Relaxed structures from a DFT study of Cd on Al's site in MgAl2O4 (Fd-3m)

They can include metastable forms and reference structures, such as a clean host or a free molecule. Learned potentials proposed many of the starting structures, and made any amorphous part.

A periodic cell (Al23CdMg12O48, charge -1), relaxed in r2SCAN:
84
Lattice="-8.0847 -4.0424 4.0424 -4.0424 4.0424 8.0847 -4.0424 8.0847 -4.0424" pbc="T T T"
Al -3.99 6.115 -1.964
Al -6.064 8.081 -2.011
O -5.933 6.17 -1.92
O -9.931 3.97 -0.135
O -4.172 6.214 -0.05
O -5.987 7.967 -0.102
Al -2.019 2.023 0.001
Al -8.041 4.042 -0.042
Al -6.062 6.064 -0.001
O -3.931 1.904 0.115
O -6.136 4.161 0.101
O -7.952 5.913 0.052
Mg -7.094 1.012 1.011
Mg -11.158 4.966 0.967
Mg -7.082 9.101 1.01
O -7.949 4.116 1.848
O -3.935 0.106 1.916
O -2.135 1.911 1.917
O -6.191 5.957 1.919
O -8.29 7.878 1.857
O -10.147 1.983 1.978
Al -4.04 2.021 2.021
Al -6.059 4.046 2.01
Al -8.134 6.012 1.965
Al -10.057 0.057 2.068
O -5.946 2.131 2.124
O -4.145 3.937 2.125
O -10.06 6.104 2.064
O -8.154 -0.117 2.171
O -12.259 3.969 2.193
Mg -5.05 7.069 3.04
Mg -5.052 -1.012 3.053
Mg -9.05 3.12 3.075
O -8.291 5.882 3.835
O -10.268 7.877 3.834
O -8.201 -1.941 3.924
O -4.15 2.138 3.927
O -5.941 3.931 3.929
O -9.953 -0.117 3.971
Al -8.082 0 4.043
Al -6.062 2.019 4.041
Al -4.033 4.042 4.035
Al -10.161 6.011 3.991
Cd -8.081 8.08 4.046
O -6.211 0.118 4.115
Al -12.168 4.042 4.084
O -7.964 1.942 4.16
O -10.277 4.115 4.176
O -12.074 5.912 4.173
O -5.894 8.294 4.25
O -7.873 10.285 4.25
Mg -11.113 1.012 5.031
Mg -11.116 9.101 5.043
Mg -7.071 5.039 5.053
O -8.01 0.116 5.914
O -3.928 4.154 5.943
O -10.205 5.957 5.934
Al -6.107 -0.054 6.018
O -6.166 1.898 5.959
O -12.023 4.161 5.989
Al -8.084 2.018 6.063
Al -10.115 4.046 6.066
Al -12.125 6.064 6.063
O -12.228 7.967 6.138
Al -14.136 8.082 6.06
O -10.001 2.131 6.179
O -8.196 3.93 6.184
O -14.044 6.171 6.192
O -5.957 6.188 6.167
O -7.875 8.292 6.23
Mg -9.072 -1.013 7.072
Mg -5.05 3.044 7.074
Mg -9.084 7.069 7.076
O -8.198 2.138 7.975
O -10 3.937 7.979
O -12.175 6.215 7.952
Al -10.104 2.021 8.085
Al -8.09 4.042 8.092
Al -14.09 6.116 8.134
O -10.208 0.105 8.189
O -12.01 1.905 8.194
O -6.183 4.154 8.197
O -10.207 1.912 9.99
Al -12.123 2.024 10.106

A periodic cell (Al23CdMg12O48, charge +1, atomic moments summing to 1.8 μB), relaxed in r2SCAN with forces of up to 0.15 eV/Å left:
84
Lattice="-8.0847 -4.0424 4.0424 -4.0424 4.0424 8.0847 -4.0424 8.0847 -4.0424" pbc="T T T"
Al -4 6.13 -1.95
O -5.919 6.166 -1.917
O -9.964 3.959 -0.117
O -4.154 6.192 -0.066
O -5.965 7.965 -0.11
Al -2.023 2.023 0.003
Al -8.053 4.043 -0.03
Al -6.062 6.064 0
O -3.928 1.908 0.112
O -6.159 4.162 0.109
O -7.969 5.935 0.065
Mg -7.059 1.009 1.016
Mg -11.147 5.029 0.978
Mg -7.048 9.127 0.981
O -3.928 0.105 1.91
O -10.177 1.947 1.947
O -2.134 1.909 1.911
O -7.967 4.126 1.88
Al -8.123 5.998 1.949
O -6.204 5.961 1.916
O -8.257 7.908 1.933
Al -2.025 0.003 2.019
Al -4.04 2.021 2.021
Al -6.055 4.04 2.023
O -8.167 -0.105 2.147
Al -10.04 0.039 2.085
O -5.946 2.133 2.131
O -4.152 3.938 2.132
O -10.03 6.138 2.095
O -12.241 3.959 2.162
Mg -5.056 -1.009 3.018
Mg -5.022 7.042 3.007
Mg -9.061 3.056 3.064
O -8.204 -1.913 3.921
O -4.152 2.135 3.93
O -5.949 3.929 3.934
O -8.264 5.968 3.862
O -10.192 7.908 3.867
O -9.978 -0.104 3.958
Al -8.083 0 4.042
Al -6.057 2.019 4.039
Al -4.037 4.042 4.039
Al -10.176 5.998 4.002
Cd -8.083 8.085 4.042
O -6.187 0.104 4.126
Al -12.155 4.042 4.072
O -7.961 1.913 4.163
O -10.244 4.126 4.158
O -12.059 5.936 4.156
O -5.974 8.261 4.217
O -7.902 10.201 4.223
Mg -11.109 1.009 5.066
Mg -7.046 5.027 5.078
Mg -11.143 9.127 5.077
O -7.998 0.105 5.938
O -10.208 5.961 5.921
Al -6.125 -0.039 6
O -6.163 1.88 5.962
O -12.016 4.162 5.967
O -3.932 4.156 5.951
Al -8.085 2.02 6.068
Al -10.102 4.04 6.069
Al -12.125 6.064 6.063
O -9.994 2.134 6.179
O -8.19 3.929 6.176
O -14.042 6.166 6.205
O -5.96 6.205 6.165
O -12.234 7.965 6.16
O -7.908 8.261 6.151
Mg -5.077 3.058 7.048
Mg -9.107 -1.009 7.069
Mg -9.117 7.042 7.103
O -8.195 2.135 7.972
O -9.992 3.938 7.972
O -12.191 6.192 7.97
Al -10.104 2.021 8.085
Al -8.086 4.042 8.088
Al -14.075 6.13 8.124
O -10.215 0.105 8.197
O -12.013 1.908 8.197
O -6.173 4.156 8.193
O -10.213 1.909 9.99
Al -10.106 0.003 10.099
Al -12.122 2.023 10.102

A periodic cell (Al23CdMg12O48, atomic moments summing to 0.9 μB), relaxed in r2SCAN:
84
Lattice="-8.0847 -4.0424 4.0424 -4.0424 4.0424 8.0847 -4.0424 8.0847 -4.0424" pbc="T T T"
Al -6.067 8.079 -2.02
Al -3.996 6.101 -1.937
O -5.926 6.16 -1.921
O -9.961 3.943 -0.123
O -4.162 6.206 -0.051
O -5.975 7.961 -0.113
Al -2.02 2.022 0.003
Al -8.051 4.042 -0.034
O -7.964 5.919 0.046
Al -6.063 6.062 -0.001
O -3.929 1.902 0.113
O -6.151 4.162 0.11
Mg -7.077 1.007 1.013
Mg -11.149 5 0.976
Mg -7.067 9.106 0.987
O -3.933 0.102 1.911
O -2.136 1.905 1.914
O -7.964 4.135 1.876
Al -8.131 6.02 1.932
O -6.2 5.963 1.919
O -8.283 7.894 1.874
O -10.168 1.965 1.96
Al -4.042 2.02 2.02
Al -6.059 4.045 2.017
Al -10.046 0.043 2.073
O -5.949 2.134 2.125
O -4.15 3.938 2.129
O -10.042 6.115 2.079
O -8.157 -0.114 2.163
O -12.247 3.944 2.163
Mg -5.059 -1.009 3.032
Mg -5.029 7.062 3.026
Mg -9.062 3.079 3.063
O -8.277 5.964 3.848
O -10.256 7.893 3.842
O -8.202 -1.935 3.923
O -4.153 2.137 3.927
O -5.95 3.933 3.931
O -9.965 -0.112 3.964
Al -8.085 -0.003 4.04
Al -6.063 2.018 4.036
Al -4.036 4.041 4.037
Al -10.196 6.024 3.993
Cd -8.087 8.084 4.04
O -6.205 0.11 4.117
Al -12.159 4.041 4.073
O -7.965 1.929 4.159
O -10.249 4.136 4.161
O -12.082 5.914 4.161
O -5.913 8.272 4.24
O -7.894 10.202 4.232
Mg -11.109 1.007 5.05
Mg -7.057 5.035 5.068
Mg -11.139 9.103 5.055
O -8.013 0.111 5.916
O -10.206 5.963 5.924
Al -6.123 -0.048 6.009
O -6.17 1.889 5.955
O -3.932 4.148 5.951
O -12.015 4.161 5.972
Al -8.089 2.018 6.062
Al -10.109 4.045 6.066
Al -12.126 6.061 6.061
Al -14.145 8.079 6.057
O -9.999 2.135 6.176
O -8.195 3.933 6.174
O -14.046 6.161 6.201
O -5.957 6.192 6.167
O -12.239 7.962 6.153
O -7.887 8.271 6.207
Mg -9.091 -1.01 7.066
Mg -5.072 3.046 7.055
Mg -9.101 7.06 7.095
O -8.2 2.137 7.971
O -9.997 3.937 7.975
O -12.175 6.21 7.962
Al -10.105 2.019 8.084
Al -8.09 4.04 8.087
Al -14.06 6.098 8.131
O -10.213 0.1 8.191
O -12.011 1.902 8.196
O -6.176 4.15 8.193
O -10.212 1.905 9.991
Al -12.122 2.021 10.105

A periodic cell (Al23CdMg12O48, charge -3), relaxed in r2SCAN with forces of up to 0.16 eV/Å left:
84
Lattice="-8.0847 -4.0424 4.0424 -4.0424 4.0424 8.0847 -4.0424 8.0847 -4.0424" pbc="T T T"
O -5.942 6.193 -1.924
Al -3.94 6.175 -1.901
O -3.639 4.475 -1.379
O -9.931 3.986 -0.169
Al -8.009 4.048 -0.111
O -6.076 8.011 -0.115
Al -1.968 2.022 0.011
O -6.1 4.178 0.012
O -7.966 5.925 0.02
Al -6.087 6.081 -0.01
O -4.275 6.331 0.038
O -3.914 1.913 0.094
Mg -7.15 1.036 0.979
Mg -11.135 4.925 0.988
Mg -7.141 9.1 1.062
O -7.893 4.042 1.702
O -3.954 0.116 1.888
O -2.137 1.913 1.915
Al -6.052 4.04 1.948
O -6.221 5.941 1.909
Al -8.159 5.96 1.944
Al -2.046 0.003 2.031
Al -4.043 2.036 1.993
O -10.071 2.132 2.019
O -10.095 6.126 2.02
O -8.267 7.842 1.965
Al -10.106 8.042 2.02
Al -9.99 0.113 2.139
O -5.936 2.128 2.107
O -4.141 3.949 2.092
O -8.069 -0.117 2.232
O -12.297 4.002 2.207
Mg -5.066 -0.997 3.03
Mg -8.973 3.33 3.147
Mg -5.139 7.079 3.097
O -8.47 5.344 3.635
O -10.315 7.84 3.82
O -4.148 2.157 3.917
O -5.942 3.963 3.917
O -8.127 -1.974 3.951
Al -6.055 2.06 4.044
Al -4.049 4.064 4.017
Al -10.183 5.969 3.992
O -9.815 -0.15 4.059
Al -8.007 -0.003 4.077
O -6.152 0.149 4.143
Al -12.259 4.08 4.129
O -7.935 1.976 4.161
O -10.427 4.058 4.221
O -12.13 5.923 4.177
O -7.855 10.213 4.309
Cd -7.999 7.743 4.351
Mg -11.163 0.995 4.848
Mg -7.138 5.196 5.03
Mg -11.085 9.101 5.014
O -7.969 0.152 5.923
O -3.916 4.144 5.942
O -10.265 5.918 5.94
O -6.135 1.923 5.974
Al -8.083 2.042 6.047
O -12.117 4.18 6.034
Al -10.183 4.026 6.064
Al -12.153 6.067 6.061
O -12.242 7.991 6.09
O -10.026 2.11 6.154
O -8.213 3.94 6.172
O -14.071 6.186 6.193
O -5.867 6.174 6.231
Mg -8.982 7.1 6.917
Mg -9.064 -0.982 7.044
Mg -5.002 3.02 7.119
O -12.152 6.263 7.897
O -8.203 2.149 7.962
O -10.022 3.932 7.973
Al -10.116 2.021 8.055
Al -8.097 4.064 8.059
O -10.22 0.111 8.167
O -12.017 1.912 8.197
O -6.17 4.148 8.201
Al -14.073 6.143 8.178
O -13.79 4.364 8.4
O -10.198 1.909 9.968
Al -10.096 -0.004 10.082
Al -12.097 2.024 10.129

A periodic cell (Al23CdMg12O48, charge -2, atomic moments summing to 0.6 μB), relaxed in r2SCAN with forces of up to 0.14 eV/Å left:
84
Lattice="-8.0847 -4.0424 4.0424 -4.0424 4.0424 8.0847 -4.0424 8.0847 -4.0424" pbc="T T T"
Al -3.967 6.13 -1.963
Al -6.068 8.081 -2.014
O -5.931 6.179 -1.932
O -3.771 4.321 -1.744
O -9.924 3.984 -0.156
Al -8.016 4.047 -0.088
O -6.011 7.975 -0.111
Al -1.998 2.03 0.011
O -7.95 5.911 0.02
Al -6.06 6.06 -0.019
O -4.198 6.236 -0.039
O -3.919 1.91 0.113
O -6.11 4.161 0.055
Mg -7.129 1.023 0.996
Mg -11.155 4.946 0.966
Mg -7.094 9.093 1.03
O -7.922 4.075 1.764
O -3.937 0.112 1.907
O -2.135 1.912 1.92
O -6.187 5.936 1.885
Al -8.143 5.976 1.935
O -8.287 7.848 1.853
Al -4.04 2.027 2.016
O -10.114 2.057 2.018
Al -6.052 4.04 1.98
O -10.091 6.111 2.028
Al -10.119 8.034 2
Al -10.012 0.102 2.106
O -5.94 2.127 2.117
O -4.137 3.94 2.117
O -8.107 -0.111 2.223
O -12.273 3.977 2.192
Mg -5.056 -0.998 3.049
Mg -9.007 3.226 3.115
Mg -5.112 7.07 3.082
O -8.412 5.571 3.72
O -10.218 7.851 3.843
O -4.143 2.144 3.927
O -5.939 3.936 3.924
O -8.176 -1.942 3.951
O -9.912 -0.107 4.01
Al -6.056 2.033 4.045
Al -4.041 4.055 4.033
Al -10.185 5.978 3.971
Al -8.054 0.006 4.072
O -6.193 0.136 4.131
Al -12.202 4.039 4.099
Cd -7.92 7.843 4.118
O -7.953 1.962 4.173
O -10.356 4.072 4.2
O -12.094 5.913 4.166
O -7.851 10.229 4.258
Mg -11.121 1.03 5.008
Mg -7.074 5.116 5.029
Mg -11.08 9.091 5.015
O -7.988 0.135 5.936
O -3.921 4.154 5.948
O -10.219 5.943 5.923
O -6.149 1.908 5.971
O -12.064 4.16 6.009
Al -14.131 8.084 6.048
Al -8.072 2.038 6.066
Al -10.139 4.042 6.068
Al -12.133 6.062 6.055
O -12.227 7.98 6.099
O -9.999 2.131 6.183
O -8.192 3.945 6.179
O -14.046 6.182 6.185
O -5.912 6.188 6.216
Mg -9.048 7.069 7.026
Mg -9.075 -1.001 7.064
Mg -5.019 3.025 7.099
O -12.141 6.255 7.913
O -8.191 2.145 7.978
O -10.002 3.944 7.982
Al -10.104 2.029 8.082
Al -8.086 4.054 8.08
O -10.213 0.113 8.181
O -12.005 1.912 8.201
O -6.172 4.152 8.199
Al -14.069 6.147 8.157
O -13.79 4.36 8.37
O -10.201 1.915 9.986
Al -12.112 2.031 10.124

A periodic cell (Al23CdMg12O48, charge -2, atomic moments summing to 0.6 μB), relaxed in r2SCAN:
84
Lattice="-8.0847 -4.0424 4.0424 -4.0424 4.0424 8.0847 -4.0424 8.0847 -4.0424" pbc="T T T"
Al -3.978 6.131 -1.952
Al -6.07 8.082 -2.001
O -5.935 6.18 -1.915
O -3.797 4.29 -1.784
O -9.905 3.985 -0.15
Al -8.023 4.04 -0.063
O -6.006 7.968 -0.093
Al -2.016 2.021 0
O -7.942 5.896 0.03
Al -6.063 6.061 -0.002
O -4.183 6.227 -0.033
O -3.933 1.903 0.114
O -6.12 4.154 0.09
Mg -7.107 1.011 1.007
Mg -11.173 4.921 0.952
Mg -7.099 9.092 1.037
O -7.936 4.096 1.819
O -8.33 7.833 1.78
O -3.942 0.105 1.915
O -2.138 1.912 1.918
O -6.191 5.943 1.912
Al -8.148 5.993 1.949
O -10.124 2.011 2.001
Al -4.042 2.019 2.019
Al -6.056 4.042 1.998
O -10.088 6.07 2.038
Al -10.048 0.074 2.077
O -5.946 2.127 2.122
O -4.142 3.933 2.124
O -8.143 -0.123 2.185
O -12.275 3.985 2.22
Mg -5.051 -1.015 3.063
Mg -9.038 3.159 3.087
Mg -5.081 7.074 3.055
O -8.331 5.792 3.793
O -10.346 7.833 3.795
O -8.199 -1.954 3.926
O -4.152 2.136 3.925
O -5.942 3.929 3.925
O -9.94 -0.123 3.982
Al -8.084 -0.002 4.04
Al -6.068 2.018 4.039
Al -4.036 4.041 4.035
Al -10.176 5.993 3.977
Cd -8.085 8.084 4.04
O -6.229 0.119 4.099
Al -12.188 4.04 4.102
O -7.97 1.95 4.155
O -10.306 4.096 4.189
O -12.095 5.896 4.183
O -7.837 10.375 4.288
Mg -11.118 1.01 5.018
Mg -7.083 5.056 5.042
Mg -11.088 9.092 5.026
O -8.027 0.119 5.896
O -3.927 4.152 5.941
O -10.213 5.943 5.933
Al -6.121 -0.078 6.004
O -6.175 1.897 5.95
O -12.035 4.155 6.005
Al -8.086 2.018 6.057
Al -10.127 4.042 6.068
Al -12.127 6.062 6.062
O -12.218 7.969 6.119
Al -14.127 8.082 6.055
O -10.003 2.127 6.179
O -8.2 3.929 6.183
O -14.04 6.18 6.19
O -5.952 6.184 6.173
Mg -9.07 7.074 7.044
Mg -9.062 -1.014 7.075
Mg -5.044 3.024 7.081
O -12.158 6.227 7.941
O -8.2 2.136 7.974
O -10.001 3.933 7.983
Al -10.105 2.019 8.083
Al -8.09 4.041 8.089
Al -14.077 6.13 8.147
O -10.21 0.105 8.183
O -12.011 1.903 8.192
O -6.184 4.152 8.199
O -13.909 4.289 8.328
O -10.208 1.912 9.987
Al -12.125 2.02 10.109

A periodic cell (Al51CdMg26O104, charge -1), relaxed in r2SCAN:
182
Lattice="12.1271 4.0424 0 4.0424 0 12.1271 0 -12.1271 4.0424" pbc="T T T"
Mg 9.078 1.014 1.017
O 4.159 0.051 1.845
O 1.913 -2.114 1.925
O 9.984 -2.129 1.913
O 12.234 0.137 1.931
Al 2.023 -4.027 2.032
Al 8.082 -2.019 2.02
Al 6.057 -0.003 2.015
Al 12.122 2.032 2.037
O 3.937 -4.142 2.135
O 6.179 -1.915 2.133
O 7.97 -0.11 2.135
O 10.199 2.126 2.135
Mg 7.082 -5.045 3.04
Mg 3.035 -0.977 3.041
Mg 11.105 -0.998 3.019
O 6.184 -8.2 3.938
O 11.995 -5.958 3.902
O 3.931 -5.942 3.932
O 10.196 -4.152 3.9
O 2.132 -4.146 3.936
O 7.974 -1.912 3.931
O 6.173 -0.115 3.932
O 11.987 2.118 3.944
Al 8.087 -8.088 4.044
Al 2.013 -6.066 4.032
Al 10.099 -6.066 4.03
Al 4.043 -4.035 4.045
Al 12.097 -4.029 4
Al 6.062 -2.018 4.043
Al 8.076 -0.004 4.048
Al 10.084 2.011 4.044
O 4.159 -10.282 4.091
O 1.848 -7.968 4.087
O 9.997 -7.98 4.148
O 12.226 -2.105 4.134
O 8.194 -6.177 4.15
O 5.954 -3.928 4.152
O 4.151 -2.122 4.151
O 1.84 0.053 4.164
O 9.984 0.103 4.153
O 8.184 1.9 4.16
Mg 0.954 -11.171 4.998
Mg 5.051 -7.075 5.045
Mg 9.113 -3.022 5.039
Mg 13.136 1.016 5.049
Mg 5.05 1.004 5.055
O 3.829 -8.298 5.884
O 8.195 -7.973 5.948
O 1.91 -6.192 5.943
O 10.005 -6.173 5.942
O 4.157 -3.926 5.949
O 12.178 -3.925 5.881
O 5.955 -2.124 5.949
Al 3.982 -10.165 6.003
O 5.935 -10.22 5.951
Al 1.961 -8.144 5.999
Al 12.128 -2.022 6.049
O 8.191 0.106 5.958
O 9.993 1.901 5.958
O 2.056 -10.07 6.099
Al 10.094 -8.087 6.066
Al 8.094 -6.055 6.066
O 7.991 -4.141 6.141
Al 6.075 -4.037 6.066
Al 4.043 -2.021 6.063
Al 10.106 0 6.063
Al 14.136 4.037 6.061
O 11.989 -8.206 6.182
O 6.18 -5.949 6.188
O 2.13 -1.918 6.177
O 10.219 -1.9 6.169
O 3.928 -0.116 6.178
O 12.021 -0.106 6.168
Mg 7.08 -9.093 7.078
Mg 11.141 -5.054 7.069
Mg 3.035 -5.046 7.071
Mg 7.076 -1.016 7.077
O 3.827 -10.288 7.871
O 1.842 -8.298 7.868
Al 1.958 -10.165 8.027
O 10.182 -8.213 7.983
O 8.038 -5.892 7.964
O 6.244 -4.095 7.963
O 3.934 -1.92 7.976
O 12.028 -1.899 7.967
O 10.228 -0.103 7.974
Cd 4.043 -8.085 8.084
Al 12.085 -8.111 8.108
Al 6.126 -6.005 8.142
Al 8.127 -4.016 8.061
Al 10.128 -2.01 8.083
Al 4.042 -0.007 8.081
Al 12.137 0.004 8.079
Al 14.149 2.019 8.083
O 12.174 -6.235 8.205
O 10.029 -3.914 8.186
O 8.225 -2.117 8.182
O 5.952 0.104 8.191
O 14.039 0.115 8.195
O 12.238 1.913 8.195
O 6.243 -7.871 8.301
O 4.258 -5.882 8.297
Mg 9.071 -7.073 9.1
Mg 5.05 -3.065 9.085
Mg 13.132 -3.034 9.091
Mg 9.107 0.998 9.108
O 12.22 -7.986 10.028
O 14.032 -6.178 9.981
O 8.222 -3.921 9.987
O 10.013 -2.126 9.992
O 4.148 0.099 9.992
O 12.243 0.11 9.991
O 14.033 1.915 9.993
Al 8.083 -10.104 10.121
O 6.028 -6.099 10.07
Al 12.117 -6.072 10.103
Al 10.118 -4.041 10.102
Al 8.09 -2.031 10.09
Al 6.062 -0.016 10.095
Al 14.155 0.004 10.111
Al 12.13 2.019 10.107
O 6.175 -9.978 10.226
Al 6.123 -8.025 10.17
Al 4.103 -6.005 10.165
O 10.207 -5.954 10.227
O 12.017 -4.154 10.221
O 6.172 -1.929 10.202
O 14.277 -1.907 10.218
O 7.978 -0.136 10.196
O 10.228 2.129 10.214
O 8.034 -8.201 10.288
O 4.255 -7.871 10.285
O 3.926 -4.093 10.281
Mg 3.034 -9.094 11.125
Mg 11.099 -9.106 11.13
Mg 11.134 -1.014 11.11
Mg 15.154 3.023 11.111
Mg 7.131 -4.998 11.171
O 7.986 -10.022 12.035
O 14.257 -8.199 12.017
O 12.017 -5.95 12.019
O 10.215 -4.148 12.02
O 7.98 -1.934 11.995
O 6.172 -0.133 11.994
O 14.232 -0.098 12.027
O 12.016 2.13 12.018
Al 6.071 -10.104 12.137
O 6.236 -8.201 12.082
Al 10.113 -6.061 12.139
O 3.926 -5.888 12.078
Al 12.124 -4.039 12.124
Al 6.064 -2.021 12.127
Al 14.153 -2.012 12.13
Al 8.099 -0.032 12.095
Al 10.101 2.012 12.124
O 4.153 -10.228 12.237
Al 8.114 -8.098 12.169
Al 4.028 -4.01 12.159
O 14.028 -3.928 12.231
O 12.238 -2.13 12.236
O 10.023 0.098 12.227
O 10.015 -7.975 12.269
O 8.217 -6.169 12.267
O 5.956 -3.91 12.26
O 4.148 -2.108 12.258
Mg 5.054 -7.07 13.119
Mg 13.13 -7.082 13.129
Mg 9.101 -3.023 13.143
O 5.951 -10.23 14.046
O 12.229 -3.93 14.033
Al 4.036 -10.11 14.135
O 8.213 -7.976 14.071
O 10.009 -6.168 14.056
Al 14.137 -4.046 14.128
O 3.913 -8.194 14.226
Al 10.118 -8.082 14.168
Al 8.091 -6.059 14.161
O 14.245 -5.959 14.241
O 12.025 -8.197 14.263
O 6.175 -5.94 14.251
Mg 7.072 -9.099 15.177

A periodic cell (Al51CdMg26O104, atomic moments summing to 0.9 μB), relaxed in r2SCAN:
182
Lattice="12.1271 4.0424 0 4.0424 0 12.1271 0 -12.1271 4.0424" pbc="T T T"
Mg 9.088 1.008 1.013
O 1.912 -2.12 1.92
O 9.987 -2.126 1.911
O 4.15 0.08 1.877
O 12.236 0.127 1.924
Al 2.025 -4.032 2.031
Al 8.082 -2.017 2.02
Al 6.061 0.002 2.02
Al 12.123 2.026 2.029
O 3.938 -4.142 2.134
O 6.176 -1.907 2.134
O 7.97 -0.105 2.135
O 10.206 2.124 2.132
Mg 7.081 -5.044 3.036
Mg 3.033 -1.001 3.039
Mg 11.109 -1.002 3.023
O 6.185 -8.203 3.934
O 11.998 -5.956 3.908
O 3.931 -5.945 3.934
O 10.195 -4.153 3.907
O 2.132 -4.147 3.939
O 7.972 -1.909 3.931
O 6.172 -0.108 3.933
O 12.001 2.121 3.938
Al 8.091 -8.09 4.041
Al 2.014 -6.062 4.03
Al 10.097 -6.067 4.03
Al 4.043 -4.038 4.042
Al 12.095 -4.033 4.005
Al 6.064 -2.019 4.043
Al 8.083 -0.001 4.048
Al 10.093 2.01 4.043
O 4.153 -10.263 4.094
O 1.862 -7.972 4.1
O 9.998 -7.979 4.147
O 8.191 -6.176 4.149
O 12.229 -2.115 4.137
O 5.954 -3.931 4.155
O 4.153 -2.128 4.154
O 1.871 0.08 4.154
O 9.991 0.104 4.153
O 8.191 1.903 4.161
Mg 0.962 -11.16 5.006
Mg 5.069 -7.064 5.03
Mg 9.103 -3.024 5.042
Mg 5.074 0.995 5.077
Mg 13.135 1.015 5.051
O 3.842 -8.278 5.917
O 8.199 -7.972 5.946
O 1.906 -6.198 5.944
O 10 -6.175 5.942
O 12.18 -3.93 5.894
Al 3.988 -10.155 5.976
O 5.925 -10.209 5.956
Al 1.947 -8.133 6
O 4.156 -3.932 5.953
O 5.954 -2.127 5.952
Al 12.119 -2.021 6.05
O 8.191 0.108 5.958
O 9.999 1.904 5.957
O 2.074 -10.055 6.116
Al 10.099 -8.089 6.061
Al 8.096 -6.057 6.059
Al 6.071 -4.04 6.065
Al 4.043 -2.021 6.064
Al 10.106 0 6.063
Al 8.094 2.021 6.077
Al 14.141 4.04 6.062
O 11.999 -8.206 6.178
O 6.178 -5.959 6.199
O 7.982 -4.143 6.156
O 2.131 -1.915 6.175
O 10.213 -1.903 6.169
O 3.929 -0.11 6.174
O 12.022 -0.108 6.169
Mg 3.011 -5.038 7.05
Mg 7.098 -9.103 7.066
Mg 11.119 -5.052 7.068
Mg 7.078 -1.015 7.075
O 3.85 -10.202 7.895
O 1.858 -8.282 7.881
Al 1.926 -10.15 8.033
O 10.191 -8.212 7.977
O 8.041 -5.902 7.969
O 6.214 -4.123 7.973
O 3.932 -1.914 7.973
O 12.021 -1.903 7.965
O 10.222 -0.104 7.973
Cd 4.042 -8.084 8.084
Al 12.091 -8.111 8.098
Al 6.16 -6.02 8.136
Al 8.121 -4.016 8.07
Al 10.118 -2.01 8.083
Al 4.042 -0.004 8.085
Al 12.13 0.002 8.079
Al 14.149 2.02 8.084
O 12.171 -6.225 8.199
O 10.02 -3.915 8.191
O 8.211 -2.121 8.189
O 5.953 0.104 8.188
O 14.041 0.109 8.194
O 12.24 1.909 8.195
O 6.227 -7.888 8.288
O 4.236 -5.968 8.273
Mg 9.092 -7.076 9.101
Mg 5.052 -3.041 9.088
Mg 13.115 -3.024 9.102
Mg 9.103 1.002 9.103
O 12.23 -7.983 10.013
O 14.034 -6.169 9.97
O 8.213 -3.921 9.99
O 10.006 -2.124 9.993
O 4.146 0.099 9.993
O 12.243 0.105 9.991
O 14.036 1.908 9.993
O 6.011 -6.115 10.053
Al 12.116 -6.07 10.11
Al 10.112 -4.038 10.107
Al 8.089 -2.026 10.097
Al 6.059 -0.01 10.096
Al 14.152 -0.001 10.107
Al 12.13 2.017 10.107
O 6.179 -9.972 10.225
Al 6.138 -8.037 10.169
Al 4.097 -6.015 10.193
O 10.212 -5.952 10.226
O 12.012 -4.155 10.223
O 3.936 -4.122 10.249
O 6.174 -1.922 10.207
O 14.287 -1.918 10.213
O 7.975 -0.127 10.203
O 10.225 2.126 10.215
O 8.031 -8.197 10.275
O 4.243 -7.892 10.251
Mg 3.016 -9.106 11.139
Mg 11.11 -9.103 11.126
Mg 11.124 -1.008 11.113
Mg 15.152 3.024 11.11
Mg 7.123 -5.009 11.163
O 7.982 -10.012 12.031
O 14.258 -8.196 12.014
O 12.02 -5.951 12.02
O 10.214 -4.148 12.021
O 7.979 -1.924 12.007
O 6.174 -0.126 12.001
O 14.246 -0.103 12.018
O 12.019 2.125 12.02
Al 6.071 -10.107 12.139
O 6.223 -8.198 12.069
Al 10.114 -6.061 12.139
O 3.932 -5.907 12.074
Al 12.121 -4.038 12.127
Al 6.064 -2.021 12.127
Al 14.146 -2.014 12.131
Al 8.094 -0.026 12.1
Al 10.109 2.013 12.122
O 4.154 -10.224 12.235
Al 8.116 -8.093 12.164
Al 4.034 -4.016 12.153
O 14.027 -3.925 12.235
O 4.149 -2.118 12.247
O 12.236 -2.126 12.234
O 10.009 0.103 12.235
O 10.017 -7.975 12.262
O 8.214 -6.17 12.261
O 5.953 -3.916 12.253
Mg 5.059 -7.075 13.138
Mg 13.131 -7.083 13.133
Mg 9.103 -3.024 13.144
O 5.95 -10.226 14.043
O 12.229 -3.926 14.033
Al 4.035 -10.112 14.138
O 8.213 -7.973 14.064
O 10.008 -6.17 14.054
Al 14.135 -4.043 14.135
O 3.914 -8.196 14.233
Al 10.119 -8.084 14.161
Al 8.092 -6.057 14.158
O 14.247 -5.957 14.242
O 12.025 -8.201 14.263
O 6.177 -5.943 14.254
Mg 7.069 -9.095 15.158
